Calculated properties

Task: estimate the HSE06 hybrid DFT result for Y$_2$ScAlN$_4$ (R3m).
Answer: computed max. energy gap near E$_F$ 1.199 eV and computed HOMO-LUMO gap 1.199 eV

Q: What does PBEsol0 give for Ge$_3$Si$_3$N$_8$ (C2)?
A: The computed max. energy gap near E$_F$ is 5.290 eV and the computed HOMO-LUMO gap is 5.290 eV.

Q: What does optB88-vdW give for a $\mathrm{Ta_{Mo}}$ center in WMoS$_4$ (R3m) (substitution level 1/4)?
A: The computed max. energy gap near E$_F$ is 0.696 eV and the computed HOMO-LUMO gap is 0.000 eV.
In the lab, Mo0.5W0.5S2 (R3m) shows an optical gap of 1.87 eV (nanostructure, 1 layer, 295 K, reflectance contrast).

Task: estimate the r2SCAN meta-GGA result for a neutral Si interstitial in ZrSiC2 (R3m) (64-atom cell).
Answer: computed max. energy gap near E$_F$ 1.052 eV and computed HOMO-LUMO gap 0.000 eV

Q: What does r2SCAN meta-GGA give for a $\mathrm{Vac_{As}}^{0}$ center (next to 3 Ga and 1 In) in InGaPAs (Cm) (36-atom simulation cell)?
A: The computed max. energy gap near E$_F$ is 0.479 eV and the computed HOMO-LUMO gap is 0.000 eV.

Task: estimate the HSE06 hybrid DFT result for Ba$_4$Zr$_3$SnO$_{12}$ (P4/mmm).
Answer: computed max. energy gap near E$_F$ 4.390 eV and computed HOMO-LUMO gap 4.390 eV

Task: estimate the DFT (PBE) result for ScAlN$_2$ (R-3m).
Answer: computed max. energy gap near E$_F$ 0.776 eV and computed HOMO-LUMO gap 0.776 eV

Task: estimate the DFT (PBE) result for GaIn2P2As (P3m1).
Answer: computed max. energy gap near E$_F$ 0.620 eV and computed HOMO-LUMO gap 0.620 eV

Q: What does HSE06@PBE give for AlBAs2 (R3m)?
A: The computed max. energy gap near E$_F$ is 1.063 eV and the computed HOMO-LUMO gap is 1.063 eV.

Task: estimate the DFT-LDA result for Al$_4$Se$_3$S (P3m1).
Answer: computed max. energy gap near E$_F$ 1.063 eV and computed HOMO-LUMO gap 1.063 eV

Q: What does r2SCAN+rVV10 give for Nb substituting for Sn in ilmenite-type MnSnO3 (R-3) (1 in 8)?
A: The computed max. energy gap near E$_F$ is 0.954 eV and the computed HOMO-LUMO gap is 0.000 eV.

Task: estimate the HSE06 hybrid DFT result for open-framework Si (Si24).
Answer: computed max. energy gap near E$_F$ 1.060 eV and computed HOMO-LUMO gap 1.060 eV
In experiments on it, the band gap is 1.3 eV (Si24, orthorhombic, direct, approximate value).

Task: estimate the DFT (PBEsol) result for a neutral Si vacancy in ScInSi2O7 (C2) (33-atom cell).
Answer: computed max. energy gap near E$_F$ 2.789 eV and computed HOMO-LUMO gap 0.000 eV

Q: What does r2SCANh give for a $\mathrm{Bi_{S}}^{0}$ center in KBiS$_2$ (R-3m) (28-atom simulation cell)?
A: The computed max. energy gap near E$_F$ is 1.116 eV, the computed HOMO-LUMO gap is 0.686 eV, the total magnetic moment per cell is 1 μB and the largest atomic spin magnetic moment is 0.393 μB.
In the lab, KBiS2 (R-3m) shows an optical gap of 1.55 eV (at room temperature, by diffuse reflectance, on a powder).

Q: What does mBJ give for InGa$_2$Al$_3$N$_6$ (Cm)?
A: The computed max. energy gap near E$_F$ is 2.982 eV and the computed HOMO-LUMO gap is 2.982 eV.

Q: What does PBE0@PBE give for W$_2$SSe$_3$ (P-3m1)?
A: The computed max. energy gap near E$_F$ is 1.759 eV and the computed HOMO-LUMO gap is 1.759 eV.

Task: estimate the HSE06 hybrid DFT result for LaSi$_2$TaO$_8$ (I-4m2).
Answer: computed max. energy gap near E$_F$ 4.625 eV and computed HOMO-LUMO gap 4.625 eV

Task: estimate the HSE06@PBE result for rocksalt ZnO (remark: doubtful: the step to a band edge, which was taken from another method's bands, may not hold here).
Answer: computed max. energy gap near E$_F$ 2.386 eV and computed HOMO-LUMO gap 2.386 eV
When ZnO (phase not stated) is measured, the band gap is 3.2 eV (probably optical gap).

Task: estimate the r2SCAN meta-GGA result for a $\mathrm{Fe_{Ga}}$ center in zincblende GaN (substitution level 1/16).
Answer: computed max. energy gap near E$_F$ 1.815 eV and computed HOMO-LUMO gap 1.815 eV
When undoped GaN (zincblende, F-43m) is measured, the band gap is 3.3 eV (extrapolated to 0 K).

Q: What does PBE0@PBE give for a $\mathrm{Vac_{Zr}}^{0}$ center in a sheet of ZrS$_2$ (36-atom simulation cell)?
A: The computed max. energy gap near E$_F$ is 2.997 eV and the computed HOMO-LUMO gap is 2.997 eV.

Task: estimate the r2SCAN meta-GGA result for a $\mathrm{Ga_{Zn}}$ center (site 1 of 2) in 4H-ZnS (P6$_3$mc) (substitution level 1/16) (remark: doubtful: the moment doesn't fit the electron count, so bands are partly filled on this k-mesh).
Answer: computed max. energy gap near E$_F$ 1.980 eV and computed HOMO-LUMO gap 0.000 eV
In the lab, undoped ZnS (4H, P63mc) shows a band gap of 3.85 eV.

Q: What does HSE06@PBE give for a neutral Se vacancy (site 2 of 3) in Cd5ZnSe3Te3 (Cm) (36-atom cell)?
A: The computed max. energy gap near E$_F$ is 1.542 eV and the computed HOMO-LUMO gap is 1.542 eV.

Task: estimate the BLYP result for a $\mathrm{As_{Se}}$ center in sulvanite Cu$_3$NbSe$_4$ (P-43m) (substitution level 1/16).
Answer: computed max. energy gap near E$_F$ 1.214 eV and computed HOMO-LUMO gap 0.000 eV
In experiments on undoped Cu3NbSe4 (P-43m), the band gap is 2.14 eV (powder, optical absorption).

Task: estimate the WC result for a $\mathrm{Zn_{Al}}$ center in GaAlPAs (Pmm2) (substitution level 1/8).
Answer: computed max. energy gap near E$_F$ 1.064 eV and computed HOMO-LUMO gap 0.000 eV